DFT (r2SCAN) run on Pt2USi2 (C2/m) finished: volume = 17 Å^3/atom [experiment: Pt2USi2 (P4/nmm): volume 17.07 Å³/atom (diffraction)]
DFT (r2SCAN) run on Ta4C2PS (P-6m2) finished: volume = 14 Å^3/atom
r2SCAN+rVV10 run on C16H10N2OS (P-1) finished: volume = 11 Å^3/atom
DFT (r2SCAN) run on Zr2RhPt9 (P4/mmm) finished: volume = 16 Å^3/atom
DFT (r2SCAN) run on NbFe3Ga2 (C2/m) finished: volume = 13 Å^3/atom
DFT (r2SCAN) run on Sn2ZnLa2 (C2/m) finished: volume = 29 Å^3/atom
DFT (r2SCAN) run on Ag3La2 (I4/mmm) finished: volume = 26 Å^3/atom
DFT (r2SCAN) run on Al2GaZnSr (I4mm) finished: volume = 20 Å^3/atom
r2SCAN+U run on BaPuV2O8 (C2/m) finished: volume = 17 Å^3/atom
r2SCAN+rVV10 run on ZnAgRh2Ba4 (P-6m2) finished: volume = 37 Å^3/atom
DFT (r2SCAN) run on Al2GeS4 (C2/m) finished: volume = 19 Å^3/atom
r2SCAN+U+rVV10 run on Mn3Cs2I8 (C2/m) finished: volume = 43 Å^3/atom
r2SCAN+rVV10 run on InAg2CaCl8 (P2/m) finished: volume = 25 Å^3/atom
DFT (r2SCAN) run on ErLaS3 (Pnma) finished: volume = 24 Å^3/atom [experiment: volume 23.38 Å³/atom (193 K, diffraction)]
DFT (r2SCAN) run on Ga2Ni2CaB (P4/mmm) finished: volume = 14 Å^3/atom
DFT (r2SCAN) run on ZnPt6Rh5 (Immm) finished: volume = 14 Å^3/atom
DFT (r2SCAN) run on Y4Fe3IrSi4 (P-4m2) finished: volume = 18 Å^3/atom
r2SCAN+rVV10 run on PaI2Br (Imm2) finished: volume = 38 Å^3/atom
DFT (r2SCAN) run on Ga6Pt7Sc4 (Im-3m) finished: volume = 16 Å^3/atom
r2SCAN+rVV10 run on Sn3Sb8 (R-3m) finished: volume = 30 Å^3/atom
DFT (r2SCAN) run on Ti4BiS8 (F-43m) finished: volume = 22 Å^3/atom
DFT (r2SCAN) run on Sr3Au4Zn2In2 (P-3m1) finished: volume = 26 Å^3/atom
DFT (r2SCAN) run on Hf6TaIn5 (Cmmm) finished: volume = 21 Å^3/atom
DFT (r2SCAN) run on GaBa4ON3 (Pbca) finished: volume = 21 Å^3/atom [experiment: volume 22.03 Å³/atom (293 K, diffraction)]
DFT (r2SCAN) run on NbRu2Cu (P4/mmm) finished: volume = 14 Å^3/atom
r2SCAN+rVV10 run on Sr8PdZn2 (C2/m) finished: volume = 44 Å^3/atom
r2SCAN+rVV10 run on K6YbI8 (Fm-3m) finished: volume = 45 Å^3/atom
DFT (r2SCAN) run on Co8ZrY3 (R3m) finished: volume = 15 Å^3/atom
DFT (r2SCAN) run on Sc5Mg2Cu2In (P4/mbm) finished: volume = 22 Å^3/atom
r2SCAN+rVV10 run on C7H10N2O2 (P-1) finished: volume = 8 Å^3/atom [experiment: volume 8.66 Å³/atom (150 K, diffraction)]
DFT (r2SCAN) run on Pd3MgSc2 (P4/mmm) finished: volume = 17 Å^3/atom
r2SCAN+rVV10 run on InZn2RbBr6 (C2/c) finished: volume = 33 Å^3/atom